Computed values

formula	symmetry	system	experimental value	theory	remark	highest Γ-point phonon frequency [1/cm]
AlHgSeI	P3m1	-	-	BEEF-vdW	without LO-TO splitting	428
NiPt	R-3m	-	-	EAM (force field)	without LO-TO splitting	255
NaCaP	P4/nmm	-	-	PET-OMAD-S (machine-learned potential)	without LO-TO splitting	266
Zr₃C₂	P3̄m1	(112̄0) plane strained biaxially by +1.5%	-	PBEsol	without LO-TO splitting	569
ordered Si₁.₅Ge₀.₅C₃	Cm	biaxially strained by +1.5% in the (100) plane, cell otherwise fixed	-	HSE06	without LO-TO splitting	975
BaNbP2O8	C2/m	-	-	r²SCAN	without LO-TO splitting	1182
NbSe2	P42/mnm	at 2.5 GPa	-	rev-vdW-DF2	without LO-TO splitting	278
3R-niobium disulfide	-	under +0.75% shear between [112̄0] and [11̄00]	unstrained NbS2 (3-layer polytype, R3m): highest zone-centre phonon 450 cm⁻¹ (Raman spectroscopy)	GFN1-xTB (tight binding)	without LO-TO splitting	344
ZnPbRb₂F₆	Fm3̄m	under an applied pressure of 7.5 GPa	-	r²SCAN	without LO-TO splitting	568
TiSc₂O	Cmmm	-	-	PBEsol	without LO-TO splitting	529
YSeO3F	P21/m	+0.75% uniaxial strain along [100]	-	r²SCAN	without LO-TO splitting	866
CoAsO₄	C2/m	under an applied pressure of 6 GPa	-	HSE06+D3(BJ)	without LO-TO splitting	753
Ta₃ZnB₈	P6/mmm	-	-	SevenNet-0 (machine-learned potential)	without LO-TO splitting	733
AlSc₂N₃	Pmmm	-	-	r²SCAN	without LO-TO splitting	754
SnBi₁₂O₂₀	I23	-	-	HISS	without LO-TO splitting	690
Hg₃SeTe₂	I4̄m2	under uniaxial strain of -0.75% in the [100] direction	-	BEEF-vdW	without LO-TO splitting	133